First-principles data

| Formula | Symmetry | System | Theory | Remark | Result | experimental value |
|---|---|---|---|---|---|---|
| monoclinic ordered RuGe0.5Si0.5 | #4 | - | DFT (PBEsol) | without LO-TO splitting | highest zone-center phonon frequency 424 cm-1 | - |
| orthorhombic TaWSi4 | #65 | (010) face, 8.0 Å film | DFT (PBEsol) | - | mean distance to the nearest neighbour 2.535 Å; distance between the film's outermost nuclei 6.383 Å; shortest distance between two atoms 2.514 Å | - |
| Ta3N5 | Cmcm | (001) surface, 5.1 Å film | DFT (PBEsol) | - | ionization energy 5.21 eV | Ta3N5 (orthorhombic, Cmcm): ionisation energy = 6.2 eV (nanostructure, UPS) |
| AlInGa2O6 | P-3m1 | - | DFT (PBEsol) | doubtful: it includes the strain energy of another functional's geometry | energy of mixing from InGaO3 and AlGaO3 in the P63/mmc structure 22.47 meV/atom | - |